DFT results

When orthorhombic As1 Ga1 In1 N1 (Pmn21) (-3% isotropic strain within the (001) plane) is calculated with HSE06 hybrid DFT, the atomic volume is 18.2 Å3/atom. When tetragonal Ga2 La1 Sb1 (P4/mmm) is calculated with vdW-DF-C09, the density of states within about 0.2 eV of the Fermi energy is 0.420 states/eV per atom. We ran HSEsol+SOC on monoclinic Au2 Cl2 Cs1 F4 Rb1 (Cm) and found that its atomic volume is 25.8 Å3/atom. As measured, unstrained TeO2 (P43212) has a band gap of 3.69 eV (powder, 295 K, diffuse reflectance). When monoclinic TeO2 (tellurium(IV) oxide) (C2) (+3% isotropic strain within the (100) plane) is calculated with HISS, the calculated band-gap energy is 4.90 eV. We ran evGW0@PBEsol on orthorhombic Bi1 Hf2 Na1 O6 (Imm2) (-2% [001] uniaxial strain) and found that its calculated band-gap energy is 4.19 eV. When La2S2Se (Immm) is calculated with DFT (PBEsol), the electron effective mass m* is 0.72 m₀. We ran r2SCAN meta-GGA on tetragonal Sn1 Zr1 (P4/mmm) and found that its density of states within about 0.2 eV of the Fermi energy is 0.480 states/eV per atom, its unscreened plasma energy averaged over polarisation directions is 5.301 eV, its unscreened plasma energy in the basal plane is 5.785 eV, its c-axis Drude plasma frequency is 4.169 eV, its mean ρ0 × λ over crystal directions is 13.30 10⁻¹⁶ Ω m² and its basal-plane ρλ is 11.60 10⁻¹⁶ Ω m². We ran DFT (PBEsol) on CaMnCoP2 (I-4m2) and found that its formation enthalpy is -0.95 eV/atom. When monoclinic N2 O2 S2 Se1 (C2/c) (at 2 gigapascals) is calculated with r2SCAN+D3(BJ), the lowest zone-centre optic mode frequency (negative when imaginary) is 30.03 1/cm. We ran rVV10 on trigonal Al1 Ge1 Te3 (P-31m) (lattice fixed to that of AlSiTe3) and found that its lowest zone-centre optic mode frequency (negative when imaginary) is 51.13 1/cm. We ran DFT (PBEsol) on tetragonal Be1 Cu2 S4 Si1 (I-42m) and found that its bulk elastic modulus is 97 GPa. We ran PET-MAD-S 1.6 (machine-learned potential) on trigonal As2 Rh2 Sr1 (P3221) (remark: without LO-TO splitting) and found that its top zone-centre optical mode is 315 1/cm. We ran r2SCAN+rVV10 on hexagonal S2 Te2 Ti1 W1 (P-6m2) (-2% [11-20] uniaxial strain) and found that its mean transverse strain ε_trans is 0.508 %. We ran SevenNet-l3i5 (machine-learned potential) on Sc2ZnIn (P4/mmm) (+4.5% shear strain between [100] and [001]) (remark: without LO-TO splitting) and found that its top zone-centre optical mode is 172 1/cm. When orthorhombic C1 N1 Ti2 W2 (Imm2) is calculated with MACE-MPA-0 (machine-learned potential) (remark: doubtful: it relaxed to a cell whose proportions differ from the given one's by over 8%), the bulk elastic modulus is 230 GPa. We ran HSEsol+SOC on rhombohedral Al1 Au3 Ga1 Sb5 (R3m) and found that its calculated band-gap energy is 0.00 eV. When trigonal Cd1 Mg2 O3 (P-3m1) is calculated with DFT-LDA, the atomic volume is 10.4 Å3/atom. When monoclinic Cl4 Cs2 In1 K1 (P2/m) is calculated with DFT (PBEsol), the formation enthalpy is -1.69 eV/atom. We ran MS2 on TaRhSn (F-43m) and found that its calculated Eg^dir is 1.440 eV. When monoclinic ordered In0.25Al0.75N (Pm) (-1% isotropic strain within the (010) plane) is calculated with HSE06 hybrid DFT, the calculated band-gap energy is 3.53 eV. When triclinic B2 O3 S3 Sn1 Zr1 (P1) is calculated with r2SCAN+rVV10, the electron effective mass m* is 1.38 m₀. When trigonal H2 La2 S1 Te1 (P-3m1) is calculated with DFT (PBEsol), the mean high-frequency relative permittivity is 9.045, the orientationally averaged refractive index in the long-wavelength limit is 3.007 and the birefringence (ne − no) is -0.022. In the lab, LiNbO3 (R3c) shows a refractive index of 2.31. When ferroelectric lithium metaniobate (R3c) is calculated with HSE06+BSE, the binding energy Eb of the lowest-energy direct exciton is 0.700 eV, the first bright exciton energy EX is 4.573 eV and the real part of the complex refractive index at 589 nm with excitonic effects is 2.364. When η-AuSn4 (Ccce) is calculated with HSE12+SOC, the density of states within about 0.2 eV of the Fermi energy is 0.364 states/eV per atom. We ran r2SCAN meta-GGA on tetragonal Ag1 Au1 Sc1 (P4/mmm) and found that its length of lattice vector a is 3.539 Å, its lattice parameter c is 8.806 Å, its mass density is 10.53 g/cm³, its nearest-neighbor distance averaged over all atoms is 2.894 Å and its average nearest-neighbor distance around Ag (CN = 10) is 2.910 Å. When Ga1 Nb1 O6 Sr2 (I4/m) is measured, a = 5.575 Å (X-ray powder diffraction). When tetragonal Ga1 Nb1 O6 Sr2 (I4/m) is calculated with r2SCAN meta-GGA, the mass density is 5.876 g/cm³, the nearest-neighbor distance averaged over all atoms is 2.111 Å, the length of lattice vector a is 5.561 Å, the lattice parameter c is 7.928 Å and the average of the 6 shortest interatomic distances from the Nb site is 1.980 Å. We ran rVV10 on trigonal Cr1 Se4 Te2 W2 (P3m1) (remark: not the ground state; doubtful) and found that its mh* (harmonic average over directions) is 1.566 m₀. When scheelite-type silver(I) perrhenate is calculated with DFT (PBEsol), the calculated Eg^dir is 1.866 eV. When zircon-type scandium orthoarsenate is calculated with HSE06 hybrid DFT, the atomic volume is 11.6 Å3/atom. When monoclinic Ag2 Cd1 Ge1 S1 Se3 (Cm) is calculated with HSE06 hybrid DFT, the calculated band-gap energy is 1.03 eV. We ran r2SCAN meta-GGA on cubic Hf1 Pd1 Rh1 Sn1 (F-43m) and found that its lowest zone-centre optic mode frequency (negative when imaginary) is 63.09 1/cm. We ran r2SCAN meta-GGA on tetragonal As4 Ge1 Mg2 Si1 (I-42m) and found that its mass density is 3.892 g/cm³, its nearest-neighbor distance averaged over all atoms is 2.443 Å, its length of lattice vector a is 5.608 Å, its lattice parameter c is 12.18 Å and its average of the 4 shortest interatomic distances from the Mg site is 2.572 Å.